DFT results

DFT (LDA) gives tetragonal AgFPbSe [P4/nmm] (remark: doubtful: it includes the strain energy of another functional's geometry) an E_f of -1.0 eV atom⁻¹.

As measured, unstrained Co2MnSn (Fm-3m) has a saturation moment per atom of 1.27 μB (saturation magnetisation). hybrid DFT (HSE06) predicts that cubic Co₂MnSn [Fm3̄m] (-3% (001) biaxial strain) has a magnetic moment of 1.8 Bohr magnetons per atom.

BEEF-vdW gives CdI2-type S₂Si [P3̄m1] (+1.5% (0001) biaxial strain) a lowest zone-centre optic mode frequency (negative when imaginary) of 223.1 cm-1.

hybrid DFT (HSE06) predicts that monoclinic RuV₂ [C2/m] has a volume of 13 Å³ per atom.

DFT (r2SCAN) gives GaAl3N4 [P3m1] a lowest zone-centre optic mode frequency (negative when imaginary) of 139.0 cm-1, a mean phonon thermal conductivity κph at a temperature of 300 K of 161.1 W/m·K, a κL (⊥ c, 300 K) of 197.1 W/m·K, a κL along the c axis at room temperature of 89.09 W/m·K and a Tr(κL)/3 at room temperature with zero isotopic mass variance of 167.4 W/m·K.

PBEsol+DMFT predicts that rhombohedral Cu₂MgO₅Zn₂ [R3m] has a max. long-lived d moment (PM state) of 0.946 Bohr magnetons and a max. d-shell μ_inst of 0.977 Bohr magnetons.

r2SCAN+SOC predicts that Cu8SnSi [P4/m] has an E_f of 0.0 eV atom⁻¹.

revTPSS predicts that orthorhombic In₃SbSe₂ [Fmmm] has a calculated VBM–CBM gap of 0.0 eV.

HISS predicts that rhombohedral BiCa₂LaO₆ [R3̄] has a volume of 15 Å³ per atom.

DFT (PBEsol) gives Cd2Zn3S2Se3 [Imm2] (+1.5% biaxial strain in the (001) plane, other dimensions held) an elastic strain energy of 4.254 meV atom⁻¹ and a half-trace of the in-plane stress tensor (compression negative) of 1.900 GPa.

PET-OMat-S+D3(BJ) (machine-learned potential) predicts that tetragonal ordered In₀.₈Al₀.₂Sb [I4̄m2] ([110]–[001] shear strain: +2.25%) has a lowest zone-centre optic mode frequency (negative when imaginary) of 24.78 cm-1.

MS2 gives cubic AlHgSc₂ [Fm3̄m] a mean density of states in a window of roughly ±0.2 eV centred on EF of 0.748 states/eV per atom and a Fermi-surface average of vF of 3.219 10⁵ m/s.